Computed values

When a two-dimensional (2D) nanosheet of ordered Zr0.5Ti0.5Te2 (in-plane εxx = εyy = +3%) is calculated with DFT-PBEsol, the energy relative to the unstrained cell is 11.65 meV/atom and the mean in-plane stress, positive in tension is 1.522 N/m.

When InGa5N6 (space group #8) is calculated with DFT-PBEsol, the calculated smallest direct gap is 1.248 eV.

We ran vdW-DF-C09 on brookite titanium(IV) oxide (space group #61) (+3% axial strain in the [010] direction) (remark: doubtful) and found that its mean electron effective mass is 1.66 m_e. Measurements on unstrained TiO2 (anatase, I41/amd) find an electron mass of 1 m_e (single crystal).

When germanous oxide (space group #36) is calculated with rev-vdW-DF2, the density is 4.882 g/cm³, the mean distance to the nearest neighbour is 1.956 Å, the lattice constant a is 4.495 Å, the lattice constant b is 4.783 Å, the lattice constant c is 11.22 Å and the mean distance from the Ge site to its 4 nearest neighbours is 2.166 Å.

When CoPt2Ni3Si6 (space group P4mm) is calculated with optB88-vdW, the density of states within about 0.4 eV of the Fermi level is 0.317 states/eV per atom.

When NiAs-type manganese monoselenide (space group #194) (biaxially strained by +3% in the (0001) plane) is calculated with PBE+U, the largest spin moment on one atom is 4.540 μB, the energy relative to the unstrained cell is 14.10 meV/atom and the mean in-plane stress, positive in tension is 3.469 GPa.

We ran PBE+U on Ca2Mn3O8 (space group #12) and found that its net magnetic moment is 0.69 μB/atom.

When novgorodovaite (CaCH2O3Cl) (under biaxial strain of +2% in the (001) plane, other dimensions fixed) is calculated with SevenNet-l3i5 (machine-learned potential), the energy relative to the unstrained cell is 3.967 meV/atom and the mean in-plane stress, positive in tension is 2.452 GPa.

When cubic perovskite europium(II) titanate (biaxially strained by +1.2% in the (110) plane) is calculated with DFT-PBEsol, the volume is 11.8 Å³/atom. When unstrained EuTiO3 (Pm-3m) is measured, the volume is 11.91 Å³/atom (diffraction).

We ran DFT-PBEsol on MnFe2Ni9 (space group P-3m1) and found that its formation energy is -0.09 eV/atom.

We ran DFT-PBEsol on Zn3Al2Ge3N8 (space group #6) and found that its calculated band gap is 0.00 eV.

We ran rev-vdW-DF2 on Ge8S2Se5Te (space group Pm) (-2% uniaxial strain along [100]) and found that its volume is 23.4 Å³/atom.